First-principles data

formula & space group & case & theory & result & experiment \\
\hline
ordered GaP$_{0.5}$As$_{0.5}$ & #8 & - & PBE+D3(BJ) & mean electron mass 0.06 m_e & - \\
rock-salt PbTe & Fm-3m & - & r²SCAN & volume 34.9 Å³/atom & volume = 33.73 Å³/atom (diffraction) \\
ordered Al$_{0.75}$In$_{0.25}$N & #139 & - & SCAN & computed band gap 2.92 eV & - \\
Al$_2$InN$_3$ & #8 & +2% biaxial strain parallel to (010) & MS2 & computed smallest direct gap 1.484 eV & - \\
TiV$_2$HfSi$_8$ & #8 & - & MACE-MPA-0 (machine-learned potential) & volume 14.1 Å³/atom & - \\
HfGeTi$_2$O$_8$ & #25 & [010]–[001] shear strain: +0.75% & PBE+D3(BJ) & mean electron mass 0.56 m_e & - \\
ordered In$_{0.75}$Ga$_{0.25}$P & #156 & -1% [1$\bar{1}$00] uniaxial strain & SevenNet-0 (machine-learned potential) & energy relative to the unstrained cell 0.581 meV/atom; uniaxial stress, positive in tension -0.740 GPa & - \\
ordered Sn$_{0.125}$Si$_{0.875}$C & #156 & - & GGA-PBEsol & hole mass (harmonic mean over directions) 0.612 m_e & - \\